First-principles data

compound, symmetry, system, functional, remark, result, measured
CoNi2Te2, Ibam, -, PBEsol, -, E_f -0.1 eV per atom, -
MnIr3Al2, P4/mmm, "Pb substituting for Al, 1 in 8", PBEsol, -, density of states within about 0.4 eV of the Fermi energy 0.404 states/eV per atom; total spin magnetic moment of the cell 0.100 μ_B; highest spin magnetic moment among all atomic sites 3.656 μ_B, -
monoclinic Li3Ba2NbN4, C2/c, "(001) surface, 19.1 Å film", r2SCAN+SOC, doubtful: it includes the strain energy of another functional's geometry, surface energy 0.9 J/m2, -
trigonal HgZn7S8, P3m1, "neutral Zn vacancy (site 2 of 7), 48-atom cell, from the pure elements", PET-OMAD-S+D3(BJ) (machine-learned potential), -, defect formation enthalpy ΔHf 3.6 eV, -
Mg2PdSn2, I41/amd, "(101) surface, 9.1 Å film", sX-LDA, -, vacuum work function 4.0 eV, -
Nb6NiCu, I4/mmm, -, HSE06, -, density of states within about 0.2 eV of the Fermi energy 0.762 states/eV per atom, -
YGaAl2, P4/mmm, "neutral Y interstitial, 32-atom cell, from the pure elements", PBEsol, -, defect formation enthalpy ΔHf 1.1 eV, -
Mg2TiAu3, P4/mmm, "(110) surface, 4.5 Å film", PBEsol+DMFT, -, largest persistent d-electron local moment in the paramagnet 1.030 μ_B; maximum short-time (τ = 0) d-shell moment 1.898 μ_B; quasiparticle mass enhancement factor m*/mb 1.719, -
orthorhombic La4RuIr, Cmmm, "(100) surface, 18.8 Å film", r²SCAN, -, surface energy 0.7 J/m2, -
Fe3CoPtNi3, Fmmm, -, MS1, doubtful: it includes the strain energy of another functional's geometry, E_f -0.2 eV per atom, -
tetragonal Fe8Sn, I4/mmm, "(001) surface, 5.3 Å film", r²SCAN, -, density of states within about 0.2 eV of the Fermi energy 0.608 states/eV per atom; spin polarisation near the Fermi level -51.20 %; highest spin magnetic moment among all atomic sites 3.063 μ_B, -
wolframite-type ScNbO4, P2/c, "Pb atom occupying a Sc lattice site, 1 in 4", HSE06, doubtful, calculated largest spacing between adjacent energy levels near the Fermi level 2.229 eV, "undoped ScNbO4 (monoclinic wolframite-type, P2/c): band gap = 4.8 eV (powder, UV-vis diffuse reflectance)"
trigonal K2Pb2AsSb, P3m1, "neutral Sb antisite on the Pb site (next to 3 Sb), 24-atom cell", r²SCAN, -, average outward relaxation of the first-neighbor shell around the defect 0.023 Å; greatest distance moved by any host atom 0.112 Å, -
trigonal In3GaTe2Se2, P3m1, "neutral Ga vacancy (site 1 of 2), 48-atom cell", rVV10, "doubtful: the moment doesn't fit the electron count, so bands are partly filled on this k-mesh", calculated electronic gap between occupied and empty levels 0.000 eV, -
tetragonal Ca4Ag3AuPb8, I-42m, -, PET-OMat-S (machine-learned potential), -, E_f -0.3 eV per atom, -
PtIn2, -, "(101) film, about 11 Å thick", PBEsol, doubtful, density of states within about 0.2 eV of the Fermi energy 0.456 states/eV per atom, -
CuAg3Sn2S4Se2, P1, -, HSE06, doubtful: it includes the strain energy of another functional's geometry, formation energy referenced to the Cmc21 phases of Ag2SnS2Se and Cu2SnS2Se 4.072 meV per atom, -
ZrCoSi, P4/nmm, "(100) surface, 16.7 Å film", PBEsol, -, vacuum work function 4.0 eV, -
tetragonal AlNbO4, I4_1md, -, LDA, -, "relative permittivity εr (electronic contribution, averaged over directions) 5.336; n_avg (long-wavelength limit, mean over directions) 2.310; optical birefringence (extraordinary minus ordinary) -0.006", -
monoclinic BiSb3Se6, P2_1/m, -, r²SCAN, -, CBM effective mass 0.20 mₑ, -
trigonal K3Ta2FeO9, P-3m1, "neutral K vacancy (site 2 of 2), 30-atom cell", GAM, -, total spin magnetic moment of the cell 7 μ_B; highest spin magnetic moment among all atomic sites 2.449 μ_B, -
hexagonal DyAgSn, P6_3mc, "(10-10) surface, 4.1 Å film", PBEsol, -, vacuum work function 4.1 eV, -
TiVInC, P-3m1, "Zn substituting for In, 1 in 8", PBEsol, -, density of states within about 0.4 eV of the Fermi energy 0.501 states/eV per atom, -
trigonal Ga6Al3As5TeSb3, P31m, middle pair, r2SCAN+D3(BJ)-ATM, -, pair binding energy (negative = bound) -0.009 eV, -
monoclinic CuAl11, C2/m, "(100) surface, 21.7 Å film", AM05, -, vacuum work function 3.8 eV, -
Ta8Sn, I4/mmm, "(100) surface, 4.9 Å film", r²SCAN, -, mean nearest-neighbor separation 2.704 Å; film thickness (nucleus to nucleus) 2.924 Å; smallest interatomic separation 2.667 Å, -
PdPbF6, R-3m, -, PET-MAD-S 1.6 (machine-learned potential), -, mean atomic volume 13 Å^3/atom, -
G-phase Ti6Ni7Al16, -, "Co atom occupying a Ni lattice site (site 1 of 2), 1 in 7", SevenNet-l3i5 (machine-learned potential), -, energy of substitution -0.1 eV, -
orthorhombic Cs2Pt2NiSe4, Fmmm, -, HSE06, -, calculated largest spacing between adjacent energy levels near the Fermi level 1.968 eV; calculated electronic gap between occupied and empty levels 1.968 eV, -
orthorhombic ZrTi2Ir2RhIn3, Amm2, -, PET-MAD-S 1.6 (machine-learned potential), -, transverse wave speed cT in a polycrystalline solid 2.204 km s⁻¹; Debye temperature ΘD from the average sound velocity 283.4 K, -
tetragonal Rb2NaMnF6, I4/mmm, "(100) surface, 8.8 Å film", HISS, -, VBM depth below vacuum 8.2 eV, -
FeCo7Pd4, P3m1, "Zn substituting for Co (site 1 of 7), 14.3% Zn", PBEsol+DMFT, -, largest persistent d-electron local moment in the paramagnet 1.762 μ_B; maximum short-time (τ = 0) d-shell moment 2.404 μ_B, -